With DFT-r2SCAN, we obtain for Na₃BS₃ [C2/c] a calculated E_g of 2.99 eV.

With DFT-HSE06, we obtain for InGeTe3 [P-31m] a calculated E_g of 1.05 eV.

With revTPSS, we obtain for Ni₂TiIn [Fm-3m] a calculated E_g of 0.00 eV.

With DFT-HSE06, we obtain for RbCd4P3 [P4/mmm] a calculated E_g of 1.06 eV.

Calculations on BaZnO₂ [P3₁21] with r²SCANh yield a calculated E_g of 3.70 eV.

Calculations on Ga3AlP4 [I-42m] with DFT-r2SCAN yield a calculated E_g of 1.90 eV.

Calculations on ordered Mg₀.₇₅Zn₀.₂₅Te [I-42m] with HSEsol yield a calculated E_g of 2.91 eV.

When TlI (Cmcm) is measured, the band gap is 2.8 eV. Calculations on rock-salt TlI with DFT-HSE06 yield a calculated E_g of 2.59 eV.

As measured, SrIn2O4 (tunnel structure, Pnma) has a band gap of 3.6 eV. Calculations on SrIn2O4 [P63] with r²SCANh yield a calculated E_g of 2.65 eV.

Experimentally, CaIrO3 (post-perovskite, Cmcm) has a band gap of 0.34 eV (resistivity). With DFT-r2SCAN, we obtain for orthorhombic perovskite CaIrO₃ a calculated E_g of 0.00 eV.

With DD-r²SCANH with spin-orbit coupling, we obtain for ordered CdSe₀.₂₅S₀.₇₅ [Pmn2₁] a calculated E_g of 2.44 eV.

Measurements on LaAlO3 (R-3c) find a band gap of 5.6 eV (perovskite). Calculations on rhombohedral LaAlO₃ with G0W0 with spin-orbit coupling yield a calculated E_g of 6.05 eV.

Calculations on L11 NiCu with DFT-r2SCAN yield a calculated E_g of 0.00 eV.

Calculations on Na₂Ge₂S₅ [Cmcm] with DFT-HSE06 yield a calculated E_g of 3.69 eV.

With DFT-r2SCAN, we obtain for Sm₂Fe₅Co₁₂C [C2/m] (remark: 4f levels left out) a calculated E_g of 0.00 eV.

With HSEsol, we obtain for AlGeO₃ [P-31m] a calculated E_g of 5.18 eV.

With HSE06 with spin-orbit coupling, we obtain for AgZnGaTe₃ [C222₁] a calculated E_g of 1.19 eV.

Calculations on ABW-type RbAlSiO₄ with DFT-HSE06 yield a calculated E_g of 6.36 eV.

Experimentally, CdSc2S4 (Fd-3m) has an optical gap of 2.3 eV (spinel, optical absorption). With QSGW, we obtain for spinel CdSc₂S₄ a calculated E_g of 2.87 eV.

Calculations on Sr2GaN [Pnma] with DFT-HSE06 yield a calculated E_g of 0.00 eV.

With DFT-HSE06, we obtain for InTa₃O₉ [P2₁/m] a calculated E_g of 4.50 eV.

With HSEsol, we obtain for Cu₂BeSiTe₄ [I-4] a calculated E_g of 1.44 eV.

Calculations on Mg2TiO4 [C2/m] with DD-RSH-CAM yield a calculated E_g of 6.22 eV.

With DFT-HSE06, we obtain for AlSiCN [Pmn2₁] a calculated E_g of 4.00 eV.